When zinc-blende GaSb [F-43m] (+2.4% biaxial strain in the (110) plane) is calculated with LDA, the wavenumber of the lowest-lying optical phonon at the Brillouin zone centre (negative if imaginary) is 212.5 cm⁻¹. We ran HSE06@PBE on BiGaO3 [R3c] (biaxially strained by -1.5% in the (0001) plane) and found that its computed band gap is 4.31 eV. We ran PBE+D3(BJ) on TaTi3Se8 [P-3m1] and found that its volume is 20.6 Å³/atom. When TaNbMoP3 [R3] is calculated with PBE, the mean density of states in a window of roughly ±0.2 eV centred on E_F is 0.419 states/eV per atom, the isotropically averaged Drude plasma energy is 3.745 eV, the in-plane Drude plasma frequency is 3.502 eV, the Drude plasma energy ħω_p along the c axis is 4.187 eV, the direction-averaged resistivity scaling figure of merit (ρ_0λ) is 15.63 10⁻¹⁶ Ω m² and the product of resistivity and electron mean free path in the ab plane is 16.84 10⁻¹⁶ Ω m². When MoNi3Ge2Si2 [Pm] is calculated with MACE-MPA-0 (machine-learned potential), the VRH shear modulus G is 65.39 GPa and the E_Hill is 170.1 GPa. When TlKMnF4 [I4mm] is calculated with HSE06, the computed band gap is 3.29 eV. When MnFePt3Ni3 [P-4m2] (same cell size and shape as MnFeCo3Ni3) is calculated with WC, the mean density of states in a window of roughly ±0.2 eV centred on E_F is 1.200 states/eV per atom, the spin polarization around the Fermi energy is 1.12 % and the largest single-site spin moment (m_max) is 2.571 μB. When LuAl3 [Pm-3m] (on the lattice of ScAl3) is calculated with LDA, the mean density of states in a window of roughly ±0.2 eV centred on E_F is 0.287 states/eV per atom and the mean magnitude of the group velocity on the Fermi surface is 8.211 10⁵ m/s. We ran GW (G0W0 from PBE) on CaAl2HfO6 [P4/mmm] and found that its computed band gap is 3.73 eV. Experiment gives TaN (P63/mmc) a volume of 9.89 Å³/atom (diffraction). We ran MACE-MPA-0 (machine-learned potential) on tantalum(III) nitride (TaN) [P63/mmc] and found that its volume is 10.9 Å³/atom. Experimentally, SiO2 (P42/mnm) has an optical gap of 8.75 eV (single crystal, 290 K, optical absorption threshold). We ran GW (G0W0 from PBEsol) on silicon(IV) oxide (SiO2) [I41/amd] and found that its computed direct band gap is 9.791 eV. We ran AM05 on Cr2SbTe [P-6m2] and found that its magnetic moment per atom is 1.46 μB/atom.